GeCSi6O16 (P-4)
functional: PBEsol
V/N: 13 Å³/atom

Sr2ZrTiO6 (I4/m), (100) surface, 8.5 Å film
functional: PBE
ionization energy: 6.0 eV

(110) 3C-gallium phosphide surface, 15.6 Å thick
functional: PBEsol
ionization energy: 5.3 eV
measured: ionisation energy 6.01 eV ((110) face)

L11 NiCu (R-3m), (10-10) surface, 4.3 Å film
functional: RPBE
net magnetic moment μ: 0.2 Bohr magnetons per atom

C49 zirconium disilicide, Ge_Si (next to 4 Si and 4 Zr), Ge doping level: 12.5%
functional: r2SCAN
remark: doubtful: the k-mesh, or the interpolation on it, may be too coarse
DOS within ~0.4 eV of EF: 0.237 states/eV per atom

Sb2STe2 (R3m, #160), sheet, 2 layers thick
functional: PBE0@PBE
calculated Eg (direct): 1.150 eV

low cristobalite (silica), (001) facet, 7.1 Å thick
functional: PBE0@PBE
ionization energy: 9.8 eV
measured: SiO2 (amorphous): ionisation energy 9.4 eV

(110) Hf2TaNbC4 surface (P4/mmm, #123), 4.6 Å thick
functional: PBE
specific surface energy: 1.7 J/m2

(010) Cd5HgS6 surface (Cm, #8), 6.3 Å thick
functional: r2SCAN
specific surface energy: 0.5 J/m2

BaGa3Sn2 (P-3m1, #164)
functional: WC
remark: doubtful: it includes the strain energy of another functional's geometry
ΔH_mix relative to BaSn5 (P6/mmm) and BaGa5 (P6/mmm): 7.234 meV/atom

AlB2 (aluminum diboride), (11-20) film, film thickness ~8 Å
functional: WC
workfunction: 5.0 eV

(11-20) MgZnSSe surface (P3m1, #156), 8.0 Å thick
functional: r2SCAN
specific surface energy: 0.5 J/m2

HfSn3S8 (R-3m, #166), neutral V_Sn, 24-atom cell, chemical potentials of the pure elements
functional: rev-vdW-DF2
remark: doubtful: it includes the strain energy of another functional's geometry
formation enthalpy: 2.2 eV

(010) Ta3Mo2 surface (Fmmm, #69), 4.6 Å thick
functional: PBEsol
DOS within ~0.2 eV of EF: 1.318 states/eV per atom

Bi2Sb2S3Te3 (Cm, #8)
functional: PET-OMat-S+D3(BJ) (machine-learned potential)
remark: without LO-TO splitting
ω_max(Γ): 224 1/cm

(111) vacancy-ordered double perovskite cesium tellurium chloride surface (Fm-3m, #225), 12.1 Å thick
functional: PBE
electron affinity: 3.6 eV

HfSnS3Se (P3m1, #156), neutral Se_Sn, 24-atom cell, chemical potentials of the pure elements
functional: rVV10
formation enthalpy: 2.1 eV

(11-20) ordered Hg0.5Zn0.5S surface (P3m1, #156), 7.9 Å thick
functional: PBE
remark: doubtful: it includes the strain energy of another functional's geometry
specific surface energy: 0.2 J/m2

Ti2CO (R-3m, #166), Hf_Ti, Hf doping level: 7.14%
functional: PBEsol
length of lattice vector a: 3.024 Å
lattice parameter c: 15.10 Å
avg. dopant–NN distance (6 neighbors): 2.192 Å
change in cell volume per atom: 1.782 %

Mg3SSeTe (P3m1, #156), neutral V_Mg (next to 1 Se and 3 Te), cell size N_atoms = 54
functional: SCAN
largest local spin magnetic moment μ_spin: 0.306 μ_B

(111) Cu3Au-type TiZn3 surface, 13.4 Å thick
functional: RPBE
remark: doubtful: it includes the strain energy of another functional's geometry
specific surface energy: 1.6 J/m2

inverse spinel MgGa2O4 (Imma), neutral Ga-on-Mg antisite, 28-atom cell, from the pure elements
functional: SevenNet-l3i5 (machine-learned potential)
formation enthalpy: 3.1 eV

SrCd (Pm-3m), In substituting for Cd, 6.25% In
functional: RPBE
DOS within ~0.4 eV of EF: 0.684 states/eV per atom

ordered Hf0.75Zr0.25O2 (P-42m, #111), neutral V_O (10-fold site), cell size N_atoms = 24
functional: HSE06@PBE
calculated largest energy gap near the Fermi level: 3.647 eV
calculated E_LUMO − E_HOMO: 2.181 eV

ordered Sn0.875Si0.125 (P-43m, #215), P_Si, on 1 of 4 sublattice sites
functional: PET-OMat-S (machine-learned potential)
energy of substitution: 0.0 eV

(001) C54 titanium disilicide surface (Fddd, #70), 10.6 Å thick
functional: PBEsol
remark: doubtful: it includes the strain energy of another functional's geometry
specific surface energy: 2.1 J/m2

wurtzite indium antimonide (P63mc, #186)
functional: PBEsol
V/N: 35 Å³/atom
measured: InSb (F-43m): volume 33.85 Å³/atom (diffraction)

(110) YInN2 surface (P4/mmm, #123), 9.5 Å thick
functional: PBE
remark: doubtful: it includes the strain energy of another functional's geometry
specific surface energy: 0.7 J/m2

MgCd2Zn3O6 (Cm)
functional: r²SCAN+D3(BJ)-ATM
V/N: 13 Å³/atom

(100) ordered InAs0.6Sb0.4 surface (Imm2, #44), 6.8 Å thick
functional: LDA
remark: doubtful: it includes the strain energy of another functional's geometry
specific surface energy: 0.6 J/m2

Ge3C (P3m1, #156)
functional: optB88-vdW
DOS within ~0.2 eV of EF: 0.214 states/eV per atom
average electron speed at the Fermi level: 4.281 10⁵ m/s

wurtzite CuCl (P63mc), (11-20) surface, 7.6 Å film
functional: PBE+D3(BJ)
electron affinity: 3.6 eV